{"formula": "GaNbO4", "sg": "F-43m", "measured": "GaNbO4 (C2): volume = 12.59 Å³/atom (diffraction)", "xc": "MACE-MPA-0 (machine-learned potential)", "volume [Å³/atom]": 26.0}
{"formula": "In4PdZn", "sg": "P4/mmm, #123", "xc": "LDA", "density of states within about 0.2 eV of the Fermi level [states/eV per atom]": 0.381}
{"formula": "Sr2CuO3", "sg": "Immm", "case": "+2% biaxial strain in the (010) plane, other dimensions held", "xc": "HSE06", "lowest optical phonon at the zone centre (negative if imaginary) [cm⁻¹]": 108.8}
{"formula": "As4Li6LuY", "sg": "C2/m, #12", "xc": "HSE06", "calculated band gap [eV]": 0.65}
{"formula": "Au4Pd3", "sg": "I4/mmm, #139", "xc": "r²SCAN", "remark": "without LO-TO splitting", "top optical phonon [cm-1]": 189}
{"formula": "Co2SnZn", "sg": "Fm-3m, #225", "case": "ε_biax = +0.8% in the (110) plane", "xc": "HSE06", "calculated band gap [eV]": 0.00}
{"formula": "AgAu2In2Ni", "sg": "C2, #5", "xc": "LDA", "remark": "doubtful: it includes the strain energy of another functional's geometry", "energy of formation [eV/atom]": -0.05}
{"formula": "BaAgSb", "sg": "P63/mmc", "measured": "volume = 30.99 Å³/atom (diffraction)", "xc": "PET-OMAD-S (machine-learned potential)", "volume [Å³/atom]": 30.5}